{"compound": "rock-salt RbBr", "space_group": "Fm-3m, No. 225", "method": "LAK", "ΔHf [eV per atom]": -2.0, "measured": "formation enthalpy -93.5 kcal/mol (298 K)"}
{"compound": "Th7Rh3", "space_group": "P6_3mc, No. 186", "method": "r²SCAN0", "lattice parameter along the a axis [Å]": 9.981, "c-axis lattice parameter [Å]": 6.326, "measured": "a = 10.031, c = 6.287 Å (D102)"}
{"compound": "L21 Pd2ZrIn", "method": "AM05", "lattice parameter along the a axis [Å]": 6.528, "measured": "a = 6.553 Å (polycrystal, powder X-ray diffraction)"}
{"compound": "dioptase (CuSiO3·H2O)", "method": "HSE06", "lattice parameter along the a axis [Å]": 14.626, "c-axis lattice parameter [Å]": 7.770, "measured": "a = 14.61, c = 7.8 Å (dioptase (phenacite type), 298 K, X-ray diffraction)"}
{"compound": "columbite CaNb2O6", "system": "on the r2SCAN structure", "method": "r²SCAN with independent particles and r²SCAN's gap", "optical permittivity ε_opt": 4.85}
{"compound": "Sr2(VO)3(SeO3)5", "space_group": "Pnma, No. 62", "method": "r²SCAN+U", "local spin moment on V [μB]": 0.72}
{"compound": "K2ReH9", "space_group": "P-62m, No. 189", "system": "on the r2SCAN structure", "method": "LC-ωPBE", "calculated bandgap energy [eV]": 11.8}
{"compound": "Sr2Nb2O7", "space_group": "Cmc2_1, No. 36", "method": "HSE06", "lattice parameter along the a axis [Å]": 3.941, "b lattice parameter [Å]": 27.030, "c-axis lattice parameter [Å]": 5.727, "measured": "a = 3.933, b = 26.726, c = 5.683 Å (diffraction, on the paper's own axes)"}
{"compound": "LiGaO2", "space_group": "Pna21", "method": "r²SCAN+D4", "cell volume per atom [Å³/atom]": 11, "measured": "volume 10.75 Å³/atom (diffraction)"}
{"compound": "BaPd(IO3)4", "space_group": "P1, No. 1", "system": "on the r2SCAN structure", "method": "LC-ωPBE", "calculated bandgap energy [eV]": 9.6, "measured": "band gap 1.97 eV (UV-vis diffuse reflectance)"}
{"compound": "PdTe2", "space_group": "P-3m1, No. 164", "method": "PBEsol", "cell volume per atom [Å³/atom]": 24, "measured": "volume 23.90 Å³/atom (113 K, diffraction)"}
{"compound": "dwornikite (NiSO4·H2O)", "method": "HSE06", "ΔHf [eV per atom]": -1.4}